{"compound": "Rb3TaS4", "space_group": "I-43m", "method": "DD-r²SCANH with spin-orbit coupling", "excess of the least direct gap over the band gap by DD-r2SCANH [eV]": 0.00}
{"compound": "SrGa₄", "space_group": "I4/mmm", "method": "r2SCAN", "bulk modulus [GPa]": 58}
{"compound": "cubic perovskite KZnF3", "space_group": "Pm-3m", "method": "PBE", "shear modulus [GPa]": 33, "Young's modulus [GPa]": 85, "expt.": "shear modulus 39.2 GPa (cubic perovskite, 295 K, Hill average of measured single-crystal elastic constants, ultrasonic pulse)"}
{"compound": "LiMnNiSi", "space_group": "F4̄3m", "system": "double counting: fixed, kelvin: 600", "method": "PBEsol+DMFT at 600 K with a fixed double counting, paramagnetic", "paramagnet's gap by DMFT [eV]": 0.0, "paramagnet's largest lasting local moment along one axis by DMFT [μB]": 3.4, "largest instantaneous local moment along one axis by DMFT [μB]": 3.56}
{"compound": "FeAl", "space_group": "P4/mmm", "method": "r2SCAN", "formation energy [eV/atom]": -0.20, "expt.": "FeAl (Pm-3m): formation enthalpy -50 kJ/mol (thermochemical measurement)"}
{"compound": "KFe₂Se₃", "space_group": "Cmcm", "method": "r2SCAN", "density [g/cm³]": 4.12, "energy above competing phases [meV/atom]": -25, "cohesive energy [eV/atom]": 3.74}
{"compound": "SnVF₈", "space_group": "Cmmm", "method": "r²SCAN+rVV10", "calculated band gap [eV]": 1.45}
{"compound": "Ra₂BiO₄", "space_group": "Cmmm", "method": "r2SCAN", "density [g/cm³]": 8.90, "cohesive energy [eV/atom]": 4.51, "states at Fermi level [per eV per atom]": 0.023}
{"compound": "ZrOSe", "space_group": "P4/nmm", "method": "HSE06", "calculated least direct gap [eV]": 1.36}
{"compound": "Er₇Ir₂Po₂", "space_group": "Imm2", "method": "r2SCAN", "remark": "4f levels left out", "mean binding energy of F in the voids [eV per atom]": 5.80, "swelling on filling with F [%]": 2.3, "F atoms taken up per formula unit": 2, "energy above rivals once filled with F [meV per atom]": 29, "mean binding energy of the F that fills it [eV]": 5.80}
{"compound": "Cs₂Hg₃S₄", "space_group": "Ibam", "method": "PBE", "formation energy [eV/atom]": -0.60}
{"compound": "SrNiHf₂O₆", "space_group": "C2/m", "method": "r²SCAN+U", "formation energy [eV/atom]": -3.14}
{"compound": "Ruddlesden-Popper Ba2SnO4", "space_group": "I4/mmm", "method": "HSE06", "calculated least direct gap [eV]": 4.73}
{"compound": "LiAcSe₂", "space_group": "R3̄m", "method": "r2SCAN", "calculated least direct gap [eV]": 3.00}
{"compound": "GdAlF₆", "space_group": "Fm3̄m", "method": "PBE", "formation energy [eV/atom]": -3.79}
{"compound": "YCd₂", "space_group": "Cmmm", "method": "r2SCAN", "volume [Å³/atom]": 24.4, "expt.": "YCd2 (P-3m1): volume 24.09 Å³/atom (diffraction)"}